1. rock-salt CaS, at 0.5 gigapascals: r2SCAN+D4 (remark: without LO-TO splitting) highest phonon wavenumber at q = 0 (without LO–TO splitting) 237 cm⁻¹; vs experiment: CaS (Fm-3m) at ambient pressure: highest zone-centre phonon = 229 cm⁻¹ (single crystal, infrared reflection)
2. trigonal NbMo3S5Se3 (space group P3m1): optB88-vdW enthalpy of formation -0.94 eV per atom
3. tetragonal HgAu2SiTe4 (space group I-42m): PBEsol K0 55 GPa
4. WC-type MoN (space group P-6m2): r2SCAN density of states N(E) averaged over approximately EF ± 0.2 eV 0.532 states/eV per atom, mean magnitude of the group velocity on the Fermi surface 6.461 10⁵ m/s, Hill-averaged shear modulus GH 178.5 GPa, Young's modulus (Voigt–Reuss–Hill average) 461.4 GPa, C11 634.6 GPa, C12 185.6 GPa; vs experiment: MoN (P63mc): shear modulus = 190 GPa (ultrasonic sound velocities)
5. TeSe3 (space group P4/mmm), +0.8% uniaxial strain along [001]: LDA (remark: without LO-TO splitting) highest phonon wavenumber at q = 0 (without LO–TO splitting) 174 cm⁻¹
6. GaAl (space group R-3m), +1.5% biaxial strain in the (10-10) plane: PBEsol density of states N(E) averaged over approximately EF ± 0.2 eV 0.408 states/eV per atom, avg. in-plane stress (+ = tension) 1.129 GPa
7. orthorhombic ReThB4 (space group Cmmm): r2SCAN a-axis length 7.479 Å, unit cell dimension b 9.571 Å, cell parameter along the c axis 3.738 Å, ρ_calc 11.45 g/cm3, avg. NN distance rNN 2.029 Å, smallest first-neighbour distance of rhenium 2.338 Å
8. monoclinic Ir3WO8 (space group P2/m): PBEsol density of states N(E) averaged over approximately EF ± 0.4 eV 0.490 states/eV per atom
9. tetragonal TiSnPb2O6 (space group P4/mmm): PBEsol (remark: doubtful) average electron effective mass 0.71 m0
10. monoclinic MnCdTe2 (space group Pm): r2SCAN net magnetic moment μ 0.00 Bohr magnetons per atom
11. monoclinic SnVS4 (space group P2/m), (100) in-plane biaxial strain of +1.5%: PBE+D3(BJ) a-axis length 5.340 Å, unit cell dimension b 3.498 Å, cell parameter along the c axis 6.361 Å, ρ_calc 4.163 g/cm3, avg. NN distance rNN 2.420 Å, smallest first-neighbour distance of vanadium 2.377 Å
12. α-Ti (space group P63/mmc): PBE density of states N(E) averaged over approximately EF ± 0.2 eV 1.084 states/eV per atom
13. trigonal HgMnS2 (space group P3m1): PBEsol (remark: not the ground state; doubtful) density of states N(E) averaged over approximately EF ± 0.2 eV 0.044 states/eV per atom, spin polarisation in the vicinity of the Fermi level 1.19 %
14. Cd3HgTe4 (space group P3m1): PBE calculated band gap Eg 0.16 eV; vs experiment: Cd0.75Hg0.25Te (alloy, F-43m): optical gap = 1.03 eV (film, electrodeposited, annealed at 300 C, optical absorption)
15. rhombohedral FeBiO3 (space group R3c): PBEsol (remark: not the ground state) net magnetic moment μ 0.64 Bohr magnetons per atom; vs experiment: FeBiO3 (perovskite): saturation moment per atom = 0.01 μB (in a saturating field, 5 K, weak ferromagnetism of canted antiferromagnet, epitaxial film, SQUID magnetometry)
16. SnPb2S3 (space group I4/mmm), +0.75% uniaxial strain along [001]: SCAN strain energy Es 0.601 meV/atom, uniaxial stress (tension positive) 1.029 GPa
17. rhombohedral ZnMg6O7 (space group R-3m), (10-10) in-plane biaxial strain of -2.25%: PBEsol strain component in the direction normal to (10-10) 1.194 %
18. hexagonal Ba3BPO3 (space group P63/mmc), (0001) in-plane biaxial strain of -1%: r2SCAN static k value 14.5
19. orthorhombic Mn4Li4PAs3 (space group Amm2): MACE-MPA-0 (machine-learned potential) average volume per atom 14.6 Å³/atom
20. C40 VSi2, uniaxial strain ε = -0.8% along [11-20]: r2SCAN cell parameter along the c axis 6.329 Å, ρ_calc 4.769 g/cm3, avg. NN distance rNN 2.472 Å, smallest first-neighbour distance of silicon 2.463 Å, longest center-to-vertex distance in the Si coordination polyhedron 2.655 Å, avg. transverse strain εT 0.107 %; vs experiment: unstrained VSi2 (C40, P6222): density = 4.62 g/cm³; unstrained VSi2 (hexagonal, CrSi2 type, P6222): a = 4.562, c = 6.359 Å
21. FeCrBr6, ultrathin sheet, biaxial in-plane strain ε = -1.6%: rSCAN (remark: not the ground state) maximum spin magnetic moment on a single atom 3.903 μB
22. trigonal HgSe (space group P3221): LDA average volume per atom 24.1 Å³/atom; vs experiment: HgSe (F-43m): volume = 27.98 Å³/atom (diffraction)
23. rhombohedral GaIn3O6 (space group R3), +1.5% (0001) biaxial strain, out-of-plane dimension fixed: PBEsol avg. NN distance rNN 2.070 Å, smallest first-neighbour distance of oxygen 1.995 Å, longest center-to-vertex distance in the O coordination polyhedron 2.297 Å
24. Pb2HfO4 (space group I4/mmm), at 4 GPa: HSE06@PBE calculated direct band gap 2.805 eV